Calculated properties

compound; symmetry; case; method; remark; result; experiment
β-PtAl; -; -; rVV10+SOC; -; "N(E) within ~0.2 eV of EF 0.364 states/eV per atom; Fermi-surface average of vF 8.751 10⁵ m/s"; -
Nb2V3Fe; #166; -3% biaxial strain in the (0001) plane; DFT (PBEsol); -; volume 13.8 Å3/atom; -
In6As5Sb; #156; -; DFT (PBEsol); without LO-TO splitting; maximum zone-center phonon frequency (no LO-TO splitting) 218 cm^-1; -
Ti5Fe; #123; -; PET-OMat-S (machine-learned potential); -; bulk modulus B 118 GPa; -
In7N3As3Sb; #44; -2.4% uniaxial strain along [001], other dimensions held; DFT (PBEsol); without LO-TO splitting; maximum zone-center phonon frequency (no LO-TO splitting) 501 cm^-1; -
Sc4Se3STe2; #5; -; r2SCAN meta-GGA; -; harmonic mean of the directional hole effective masses 0.268 m₀; -
Mg4CdS5; #160; -; PBE0+SOC; -; calculated energy band gap 4.01 eV; -
V2MoMn; F-43m; -; MACE-MPA-0 (machine-learned potential); without LO-TO splitting; maximum zone-center phonon frequency (no LO-TO splitting) 270 cm^-1; -
AgSn2; Fm-3m; -1.6% biaxial strain in the (111) plane; HSE06 hybrid DFT; -; volume 26.2 Å3/atom; -
SnSi4C5; I-4m2; -; DFT (PBEsol); -; "stiffness matrix element C33 339.1 GPa; stiffness matrix element C44 193.1 GPa; ν (Hill average) 0.194; empirical-model Hv 23.39 GPa; longitudinal sound speed in the polycrystalline material 9.777 km s⁻¹; isotropic aggregate VS 6.026 km s⁻¹"; -
GaBr2I; P-1; at 4 GPa; rVV10; -; min. optical phonon freq. at Γ (imag. as negative) 41.04 cm^-1; -
rutile-type ruthenia; -; -; MACE-MPA-0 (machine-learned potential); -; volume 11.0 Å3/atom; volume = 10.45 Å³/atom (diffraction)
In2Ga2AsP2Sb; #3; -2% biaxial strain in the (100) plane; MACE-MPA-0 (machine-learned potential); -; volume 26.1 Å3/atom; -
YAgS2; #25; -; HSE06 hybrid DFT; doubtful; calculated energy band gap 0.33 eV; -
La3Au3SbAs2H3; R3; -; HSE06 hybrid DFT; -; volume 19.4 Å3/atom; -
NbNi4; I4/m; -; HSE06 hybrid DFT; -; min. optical phonon freq. at Γ (imag. as negative) 177.1 cm^-1; -
Cs4Na2Li2TeSe3; #42; at 3 GPa; DFT (PBEsol); -; calculated Eg^dir 2.273 eV; -
V4GaGeC2; P-6m2; -; r2SCAN meta-GGA; without LO-TO splitting; maximum zone-center phonon frequency (no LO-TO splitting) 682 cm^-1; -
LuGaAl2S6; #160; -; r²SCAN+D3(BJ)-ATM; -; harmonic mean of the directional hole effective masses 0.703 m₀; -
Be4Te3Se; #38; +3% biaxial strain in the (010) plane; DFT (PBEsol); without LO-TO splitting; maximum zone-center phonon frequency (no LO-TO splitting) 505 cm^-1; -
Pb2Sn2TeS2Se; #8; -; PET-OMAD-S (machine-learned potential); -; bulk modulus B 46 GPa; -
InSbCl6; #149; -; RPA@r²SCAN; -; enthalpy of formation -1.08 eV atom⁻¹; -
TiNb2C2; #71; -; DFT-LDA; -; N(E) within ~0.2 eV of EF 0.489 states/eV per atom; -
W2Ru3Al3; #187; on the lattice of W2Ru3Ir3; HSE06 hybrid DFT; -; calculated energy band gap 0.00 eV; -